Simulation summary

tungsten carbide (WC$_2$) (space group R-3m); r²SCAN; density 13.46 g/cm³; mean distance to the nearest neighbour 1.881 Å; lattice constant a 2.727 Å; lattice constant c 11.95 Å; mean distance from the C site to its 3 nearest neighbours 1.679 Å
S$_3$Se$_2$Zn$_5$ (space group Cm); r²SCAN; density 4.646 g/cm³; mean distance to the nearest neighbour 2.356 Å; lattice constant a 12.89 Å; lattice constant b 3.889 Å; lattice constant c 9.524 Å; β of the conventional cell 119.5 °
Lu4AsSb2Bi (space group P2/m); GGA-PBEsol; density 9.742 g/cm³; mean distance to the nearest neighbour 2.929 Å; lattice constant a 7.259 Å; lattice constant b 4.189 Å; lattice constant c 7.291 Å; β of the conventional cell 109.4 °
Cu$_2$S$_2$Se$_2$TiZn (space group Fmm2); r²SCAN; density 4.726 g/cm³; mean distance to the nearest neighbour 2.320 Å; lattice constant a 7.745 Å; lattice constant b 7.768 Å; lattice constant c 10.80 Å; mean distance from the Ti site to its 4 nearest neighbours 2.359 Å
GeSc$_4$SiTe$_2$ (space group P2/m); r²SCAN; density 4.763 g/cm³; mean distance to the nearest neighbour 2.796 Å; lattice constant a 6.939 Å; lattice constant b 4.007 Å; lattice constant c 7.106 Å; β of the conventional cell 109.0 °
Zr2Pd2InP (space group I-42d); r²SCAN; density 7.544 g/cm³; mean distance to the nearest neighbour 2.646 Å; lattice constant a 6.171 Å; lattice constant c 12.51 Å; mean distance from the P site to its 4 nearest neighbours 2.613 Å
Au-Ag compound Au$_2$Ag$_3$ (space group R-3m); r²SCAN; density 13.71 g/cm³; mean distance to the nearest neighbour 2.891 Å; lattice constant a 2.915 Å; lattice constant c 35.45 Å; mean distance from the Au site to its 12 nearest neighbours 2.911 Å
Ce-V compound CeV$_2$ (space group P6/mmm); GGA-PBEsol; density 7.388 g/cm³; mean distance to the nearest neighbour 2.665 Å; lattice constant a 4.317 Å; lattice constant c 3.369 Å; mean distance from the Ce site to its 14 nearest neighbours 3.060 Å
Co-Ni-Pt-Al compound Co$_2$Ni$_2$PtAl$_5$ (space group P2/m); r²SCAN; density 7.771 g/cm³; mean distance to the nearest neighbour 2.470 Å; lattice constant a 6.489 Å; lattice constant b 2.855 Å; lattice constant c 6.520 Å; β of the conventional cell 90.29 °
CsCl-type AlNi; r²SCAN; density 6.059 g/cm³; mean distance to the nearest neighbour 2.480 Å; lattice constant a 2.864 Å; mean distance from the Al site to its 8 nearest neighbours 2.480 Å [expt.: density = 5.86 g/cm³, a = 2.88 Å (B2, kappa-iii precipitate in cast nickel-aluminium bronze)]
Lu$_2$O$_7$Si$_2$ (space group Fd-3m); r²SCAN; density 7.957 g/cm³; mean distance to the nearest neighbour 1.882 Å; lattice constant a 9.528 Å; mean distance from the Lu site to its 2 nearest neighbours 2.063 Å [expt.: Lu2O7Si2 (thortveitite type, monoclinic, C2/m): density = 6.23 g/cm³]
SrVFeP2 (space group I-4m2); r²SCAN (remark: doubtful); density 4.594 g/cm³; mean distance to the nearest neighbour 2.542 Å; lattice constant a 3.822 Å; lattice constant c 12.69 Å; mean distance from the V site to its 4 nearest neighbours 2.371 Å
indium copper chromium sulfide (In$_2$CuCrS$_4$) (space group Amm2); GGA-PBEsol; density 4.487 g/cm³; mean distance to the nearest neighbour 2.372 Å; lattice constant a 3.965 Å; lattice constant b 7.986 Å; lattice constant c 11.07 Å; mean distance from the Cr site to its 4 nearest neighbours 2.386 Å
Lu2CS (space group R-3m); r²SCAN; density 9.377 g/cm³; mean distance to the nearest neighbour 2.527 Å; lattice constant a 3.610 Å; lattice constant c 18.55 Å; mean distance from the Lu site to its 6 nearest neighbours 2.603 Å
lanthanum silver gold germanide (La$_4$AgAuGe$_4$) (space group Cm); GGA-PBEsol; density 7.906 g/cm³; mean distance to the nearest neighbour 2.814 Å; lattice constant a 11.09 Å; lattice constant b 4.497 Å; lattice constant c 11.13 Å; β of the conventional cell 119.4 °
cesium manganese fluoride (Cs$_2$MnF$_6$) (space group P-3m1); r²SCAN; density 4.497 g/cm³; mean distance to the nearest neighbour 2.106 Å; lattice constant a 6.113 Å; lattice constant c 4.960 Å; mean distance from the Mn site to its 6 nearest neighbours 1.821 Å [expt.: Cs2MnF6 (K2PtCl6 type, Fm-3m): density = 4.068 g/cm³ (X-ray density)]
tantalum tungsten oxide (TaWO$_4$) (space group Pmn2$_1$); r²SCAN; density 10.36 g/cm³; mean distance to the nearest neighbour 1.983 Å; lattice constant a 2.773 Å; lattice constant b 9.953 Å; lattice constant c 4.978 Å; mean distance from the W site to its 6 nearest neighbours 2.037 Å
BaAuZn2Ga (space group I4mm); r²SCAN; density 7.998 g/cm³; mean distance to the nearest neighbour 2.781 Å; lattice constant a 4.581 Å; lattice constant c 10.58 Å; mean distance from the Ga site to its 5 nearest neighbours 2.609 Å
Zr-Ir-Co compound Zr$_5$Ir$_4$Co (space group P4/mmm); GGA-PBEsol; density 12.58 g/cm³; mean distance to the nearest neighbour 2.800 Å; lattice constant a 3.110 Å; lattice constant c 17.52 Å; mean distance from the Ir site to its first shell of neighbours 2.944 Å
lead tin magnesium telluride (PbSnMgTe$_3$) (space group C2/c), ordered C2 structure with 71% unlike-atom pairs; HSE; density 6.541 g/cm³; mean distance to the nearest neighbour 3.047 Å
F$_6$NPdS$_2$ (space group Cmmm); r2SCAN+D3(BJ); density 3.469 g/cm³; mean distance to the nearest neighbour 1.779 Å; lattice constant a 7.098 Å; lattice constant b 7.557 Å; lattice constant c 5.328 Å; mean distance from the S site to its first shell of neighbours 1.484 Å
H$_2$ILi (space group P2$_1$/m); rev-vdW-DF2; density 2.789 g/cm³; lattice constant a 4.124 Å; lattice constant b 4.138 Å; β of the conventional cell 90.22 °
half-Heusler NiSbY; r²SCAN; density 7.045 g/cm³; mean distance to the nearest neighbour 2.742 Å; lattice constant a 6.333 Å; mean distance from the Y site to its 4 nearest neighbours 2.742 Å [expt.: a = 6.312 Å (diffraction)]
tungsten aluminum oxide (WAlO$_4$) (space group Imm2); r²SCAN; density 7.529 g/cm³; mean distance to the nearest neighbour 1.886 Å; lattice constant a 6.371 Å; lattice constant b 6.562 Å; lattice constant c 11.60 Å [expt.: WAlO4 (C2/m): density = 7.69 g/cm³ (single crystal)]